GGA-PBEsol run on Te in Pm-3m, at 3 GPa finished: volume per atom = 29.9 Å³/atom [experiment: Te (P3121) at ambient pressure: volume 33.99 Å³/atom (diffraction)]
r2SCAN meta-GGA run on KSb2 in Fd-3m finished: volume per atom = 32.3 Å³/atom
SevenNet-l3i5 (machine-learned potential) run on AgNO3 in R-3c finished: volume per atom = 14.0 Å³/atom [experiment: AgNO3 (Pbca): volume 12.97 Å³/atom (diffraction)]
MACE-MPA-0 (machine-learned potential) run on AuAg8In2Sb in Amm2, -1.6% biaxial strain in the (001) plane finished: volume per atom = 19.4 Å³/atom
PET-OMAD-S (machine-learned potential) run on Cs2InBiF6 in Fm-3m finished: volume per atom = 22.5 Å³/atom
r2SCAN meta-GGA run on Hf4Zr2C3N3 in Cm finished: volume per atom = 12.2 Å³/atom
GGA-PBE run on VCoSi in Pnma, +0.5% biaxial strain in the (001) plane finished: volume per atom = 12.1 Å³/atom [experiment: unstrained VCoSi (Pnma): volume 12.23 Å³/atom (293 K, diffraction)]
GGA-PBEsol run on Y3TaO7 in C222_1, -2% uniaxial strain along [010] finished: volume per atom = 13.0 Å³/atom [experiment: unstrained Y3TaO7 (C2221): volume 13.17 Å³/atom (diffraction)]
GGA-PBE run on orthorhombic perovskite BaTiO3, +1.5% uniaxial strain along [010] finished: volume per atom = 13.6 Å³/atom [experiment: unstrained BaTiO3 (Amm2): volume 12.85 Å³/atom (diffraction)]
GGA-PBEsol run on Pb2ZrNbO6 in P4/mmm finished: volume per atom = 13.6 Å³/atom
r2SCAN meta-GGA run on ZnS in P3m1 finished: volume per atom = 19.6 Å³/atom [experiment: ZnS (P63mc): volume 19.81 Å³/atom (diffraction)]
rigid-ion Morse (force field) run on SnGeSi2O8 in Cmmm finished: volume per atom = 9.5 Å³/atom
GGA-PBE run on MgZn6O7 in Imm2, +3% biaxial strain in the (001) plane finished: volume per atom = 12.5 Å³/atom
PET-MAD-S 1.6 (machine-learned potential) run on MgBe2H6 in C222 finished: volume per atom = 11.1 Å³/atom
PBE+U run on CsMnO2 in Cmce finished: volume per atom = 21.0 Å³/atom
GGA-PBEsol run on ordered W0.5Mo0.5O3 in Imma, at 3 GPa finished: volume per atom = 13.7 Å³/atom